Calculated properties

| formula | symmetry | method | result | experimental value |
|---|---|---|---|---|
| PdSr2Ge2O7 | No. 15 | r2SCAN | mean atomic volume 14.4 Å³/atom | - |
| PtRb2 | No. 194 | HSE06 | calculated minimum direct band gap 2.34 eV | - |
| PrKO2 | No. 166 | r2SCAN | mean atomic volume 18.1 Å³/atom | volume = 17.83 Å³/atom (diffraction) |
| Fe2ZrH4 | No. 88 | r2SCAN | mass density 6.17 g cm⁻³; energy above the convex hull of competing phases 60 meV atom⁻¹; atomization energy per atom 3.69 eV atom⁻¹; electronic DOS g(E_F) 0.41 per eV per atom | - |